Simulation summary

Calculations on Hf2TiN3 [I4/mmm] with vdW-DF-cx yield a volume per atom of 11.0 Å³/atom.
Calculations on magnesium orthosilicate [Cmc2<sub>1</sub>] (15 GPa) with PBE0 yield a volume per atom of 8.1 Å³/atom. In the lab, Mg2SiO4 (Pnma) at ambient pressure shows a volume of 10.34 Å³/atom (diffraction).
With r²SCAN+SOC, we obtain for cubic antiperovskite SnCa<sub>3</sub>O (-4.5% strain applied along the [111] axis) a strain energy of 18.81 meV per atom and a σ<sub>uniaxial</sub> (tensile > 0) of -6.184 GPa.
Calculations on Sr<sub>2</sub>SiGeO<sub>6</sub> [P2<sub>1</sub>] with DFT-r2SCAN yield an average electron effective mass of 0.44 m₀.
With DFT-PBEsol, we obtain for Zr<sub>3</sub>Te [Pm-3m] (remark: doubtful) a mean carrier speed at the Fermi energy of 3.612 10⁵ m/s.
Calculations on ZnSiSbAs [I2<sub>1</sub>2<sub>1</sub>2<sub>1</sub>] with DFT-r2SCAN yield a mass per unit volume of 4.938 g/cm³, an avg. NN distance r<sub>NN</sub> of 2.466 angstrom, a length of lattice vector a of 5.809 angstrom, a b of 5.863 angstrom, a c lattice constant of 11.46 angstrom and a mean separation ⟨d⟩ between arsenic and its 4 closest neighbors of 2.450 angstrom.
With DFT-HSE06, we obtain for indium antimonide [Cmcm] ((010) biaxial strain, ε = +1.2%) a DOS within ~0.4 eV of E<sub>F</sub> of 0.322 states/eV per atom, a strain energy of 1.847 meV per atom and an average of the two in-plane principal stresses (tension taken as positive) of 0.611 GPa.
Calculations on LaNiGe [I41md] (on the lattice of LaIrGe) with DFT-PBEsol yield a calculated E<sub>gap</sub> of 0.00 eV.
Calculations on TlLuSe<sub>2</sub> [R-3m] with PBE0@PBE yield a calculated E<sub>gap</sub> of 1.99 eV.
Calculations on Hf2C [P-31m] (on the lattice of Ta2C) with PET-OMat-S (machine-learned potential) yield a lowest zone-centre optic mode frequency (negative when imaginary) of 116.9 cm^-1.
Calculations on Tl2CdZnF6 [Fm-3m] with GW (G0W0@PBE) yield a calculated smallest valence-to-conduction band gap at the same k-point of 6.365 eV.
Calculations on Al<sub>3</sub>NAs<sub>2</sub> [I-4m2] (+1.5% strain applied along the [110] axis) with AM05 yield a volume per atom of 17.8 Å³/atom.
With SCAN, we obtain for PtZrGe [F-43m] (remark: doubtful: it includes the strain energy of another functional's geometry) a heat of formation of -1.33 eV atom⁻¹.
Calculations on Sc2InAlN4 [Cmmm] with PBEsol on HSE06 bands+SOC yield an electron mobility averaged over all directions at room temperature of 302.1 cm2/V·s.
Calculations on Rh<sub>2</sub>LaSi<sub>2</sub>N [I4/mmm] with DFT-r2SCAN yield a mass per unit volume of 7.244 g/cm³, an avg. NN distance r<sub>NN</sub> of 2.121 angstrom, a length of lattice vector a of 4.027 angstrom, a c lattice constant of 11.73 angstrom and an average distance from the Rh site to its 4 nearest neighbors of 2.346 angstrom.
With DFT-PBEsol, we obtain for InTlCaBr<sub>2</sub>Cl<sub>2</sub> [Cm] a hole eff. mass (directional harmonic avg.) of 1.409 m₀, a max. Γ phonon freq. (computed cell) of 231.1 cm^-1 and a ΔH<sub>mix</sub> relative to CaTlInBr<sub>4</sub> (Cm) and CaTlInCl<sub>4</sub> (Cm) of 2.757 meV per atom.
With r²SCAN+rVV10, we obtain for B<sub>7</sub>NP<sub>6</sub> [I-4m2] a volume per atom of 10.8 Å³/atom.
With DFT-r2SCAN, we obtain for V<sub>2</sub>Hf<sub>2</sub>N<sub>3</sub> [Imm2] a volume per atom of 11.5 Å³/atom.
Calculations on WAl3 [Pm-3m] with WC yield a DOS within ~0.2 eV of E<sub>F</sub> of 0.767 states/eV per atom and a mean carrier speed at the Fermi energy of 4.122 10⁵ m/s.
With DFT-HSE06, we obtain for NaBaSrO6I [F-43m] a mass per unit volume of 5.595 g/cm³, an avg. NN distance r<sub>NN</sub> of 2.115 angstrom, a length of lattice vector a of 8.238 angstrom, a mean separation ⟨d⟩ between barium and its 12 closest neighbors of 2.919 angstrom and a mean separation ⟨d⟩ between strontium and its 12 closest neighbors of 2.919 angstrom.
Calculations on zirconium ditelluride [R-3m] with SG4 yield a DOS within ~0.2 eV of E<sub>F</sub> of 0.304 states/eV per atom and a mean carrier speed at the Fermi energy of 4.689 10⁵ m/s.
With DFT-PBEsol, we obtain for Sc<sub>4</sub>In<sub>3</sub>YTe<sub>4</sub> [I4mm] a heat of formation of -0.52 eV atom⁻¹.
With DFT-PBEsol, we obtain for ordered Cd<sub>0.25</sub>Mg<sub>0.75</sub>Se [Pmm2] an ε<sub>s</sub> of 7.9.
Calculations on Sc<sub>2</sub>MnS<sub>2</sub>Se<sub>2</sub> [P1] with SevenNet-l3i5 (machine-learned potential) yield a G<sub>Hill</sub> of 10.40 GPa, an E<sub>VRH</sub> of 27.38 GPa, a Poisson's ratio (Voigt–Reuss–Hill average) of 0.316, a polycrystalline P-wave velocity of 3.519 km/s, a v<sub>t</sub> (polycrystal) of 1.825 km/s and a Debye temperature from elastic constants of 200.6 K.